PBEsol run on Nb2CN [P3m1], -1.5% equibiaxial strain in (0001) finished: calculated VBM–CBM gap = 0.00 eV
r2SCAN run on SrY2SnO6 [R32] finished: calculated VBM–CBM gap = 1.77 eV
PET-MAD-S 1.6 (machine-learned potential) run on rutile magnesium fluoride, relaxed from the rutile structure finished: average volume per atom = 10.8 A^3/atom [expt.: volume = 10.87 Å³/atom (diffraction)]
HSE06@PBE run on NaYC2O6 [C2], uniaxially strained by -1.6% along [100] finished: calculated VBM–CBM gap = 6.86 eV
LDA run on MgZn2O3 [Cm], +1% biaxial strain in the (001) plane finished: directionally averaged hole effective mass (harmonic mean) = 0.707 m_e
PBE run on Hf3SnS8, sheet, constrained to the SnPt3S8 lattice finished: conduction band minimum below the vacuum level = 6.39 eV
PBEsol run on t-zirconia finished: static εr = 50.0 [expt.: static permittivity = 26 (tetragonal, ceramic, 298 K, at 100 kHz)]
LDA run on HgPbSTe [R3m] finished: average volume per atom = 32.5 A^3/atom